{"formula": "Y4In3GaO12", "sg": "P-1", "xc": "r2SCAN", "formation energy per atom [eV atom⁻¹]": -2.90}
{"formula": "Mo3Ge", "sg": "Pm-3m", "xc": "PBEsol", "mean atomic volume [A^3/atom]": 15.0}
{"formula": "Sr2FePbO6", "sg": "I4/m", "xc": "r2SCAN", "remark": "not the ground state", "density of states N(E) averaged over approximately EF ± 0.2 eV [states/eV per atom]": 0.027, "spin polarisation of the electronic states near the Fermi level [%]": 22.00, "largest local spin magnetic moment μ_spin [Bohr magnetons]": 3.321}
{"formula": "NbVNi12In2", "sg": "I4/mmm", "xc": "PBEsol+DMFT", "largest long-lived d-shell local moment in the paramagnetic state [Bohr magnetons]": 0.180, "largest instantaneous d-shell magnetic moment [Bohr magnetons]": 1.890, "quasiparticle mass renormalisation": 1.348}
{"formula": "Rb2Sn2AsBi", "sg": "P3m1", "xc": "r2SCAN", "density [g/cm3]": 5.113, "average nearest-neighbour interatomic distance [Å]": 3.120, "lattice parameter a [Å]": 4.387, "lattice parameter c [Å]": 13.49, "average As-site bond length (3 nearest neighbors) [Å]": 2.815}
{"formula": "TiMnCo4", "sg": "F-43m", "case": "+3% biaxial strain in the (001) plane, other dimensions held", "xc": "PBEsol", "net magnetic moment μ [μB/atom]": 1.39}
{"formula": "HfCr6Ge6", "sg": "P6/mmm", "xc": "PBE", "largest local spin magnetic moment μ_spin [Bohr magnetons]": 0.000}
{"formula": "Ag2Cr2SnS6", "sg": "C2/c", "xc": "PBEsol", "formation energy per atom [eV atom⁻¹]": -0.45}
{"formula": "GeCO4", "sg": "I-4", "xc": "r2SCAN", "median optical transition energy [eV]": 12.06}
{"formula": "NbPt4S6Se4", "sg": "P3m1", "case": "+2.4% uniaxial strain along [11-20]", "xc": "rev-vdW-DF2", "density of states N(E) averaged over approximately EF ± 0.4 eV [states/eV per atom]": 0.287, "elastic strain energy [meV per atom]": 4.438, "axial stress under uniaxial loading (tensile positive) [GPa]": 3.052}
{"formula": "NbZrVS6", "sg": "P3m1", "xc": "PBEsol", "density of states N(E) averaged over approximately EF ± 0.2 eV [states/eV per atom]": 0.430, "spin polarisation of the electronic states near the Fermi level [%]": 34.51, "largest local spin magnetic moment μ_spin [Bohr magnetons]": 1.335}
{"formula": "CuNCO", "sg": "P21/m", "case": "+1.5% biaxial strain in the (001) plane, other dimensions held", "xc": "HSE06+D3", "computed min. direct gap [eV]": 4.668, "direction-averaged hole mass mh (harmonic mean) [m0]": 1.781, "elastic strain energy [meV per atom]": 0.196, "mean biaxial stress (tension positive) [GPa]": 0.385}
{"formula": "Al2NP", "sg": "R3m", "case": "+1.6% biaxial strain in the (10-10) plane", "xc": "PBEsol+D3", "computed Eg [eV]": 0.00}
{"formula": "In7GaSe4S4", "sg": "P3m1", "case": "-1.5% biaxial strain in the (0001) plane", "xc": "r2SCAN+D3(BJ)", "lattice parameter a [Å]": 3.848, "lattice parameter c [Å]": 33.42, "density [g/cm3]": 5.104, "average nearest-neighbour interatomic distance [Å]": 2.548, "shortest Ga–neighbor distance in the first coordination shell [Å]": 2.417, "longest Ga–X distance (X = first-shell neighbor) [Å]": 2.615}
{"formula": "MoBiF6", "sg": "R-3", "xc": "r2SCAN", "formation energy per atom [eV atom⁻¹]": -2.56}
{"formula": "Hf3SiO", "sg": "Cmcm", "case": "+6.75% shear strain between [100] and [010]", "xc": "r2SCAN", "average nearest-neighbour interatomic distance [Å]": 2.289, "shortest Hf–neighbor distance in the first coordination shell [Å]": 2.182, "longest Hf–X distance (X = first-shell neighbor) [Å]": 2.476}
{"formula": "Sn4HgSeTe4", "sg": "I4mm", "xc": "HSE06", "density of states N(E) averaged over approximately EF ± 0.2 eV [states/eV per atom]": 0.220}
{"formula": "In5P4Sb", "sg": "R3m", "xc": "r2SCAN", "density [g/cm3]": 4.950, "average nearest-neighbour interatomic distance [Å]": 2.579, "lattice parameter a [Å]": 4.262, "lattice parameter c [Å]": 52.43, "average In-site bond length (4 nearest neighbors) [Å]": 2.617}
{"formula": "MgPb2Zn3Te6", "sg": "P3m1", "xc": "r2SCAN+D3(BJ)", "direction-averaged hole mass mh (harmonic mean) [m0]": 0.488}
{"formula": "Fe3Ir", "sg": "P63/mmc", "case": "-1.5% biaxial strain in the (0001) plane", "xc": "WC", "density of states N(E) averaged over approximately EF ± 0.2 eV [states/eV per atom]": 1.191}
{"formula": "SrPb2SnTe4", "sg": "P4/mmm", "case": "+1.5% shear strain between [110] and [001]", "xc": "HSE12", "computed min. direct gap [eV]": 1.197}
{"formula": "C28H15N5", "sg": "P-1", "case": "at 1 GPa", "xc": "SOGGA11", "density of states N(E) averaged over approximately EF ± 0.4 eV [states/eV per atom]": 0.106}
{"formula": "wurtzite HgS", "measured": "HgS (F-43m): volume 25.05 Å³/atom (diffraction)", "xc": "vdW-DF3-opt1", "mean atomic volume [A^3/atom]": 25.9}
{"formula": "P", "sg": "R-3m", "case": "at 2 GPa", "measured": "P (black phosphorus (orthorhombic), Cmce) at ambient pressure: band gap 0.33 eV (4.4 K, scanning tunneling spectroscopy)", "xc": "DD-r2SCANH", "computed min. direct gap [eV]": 3.359}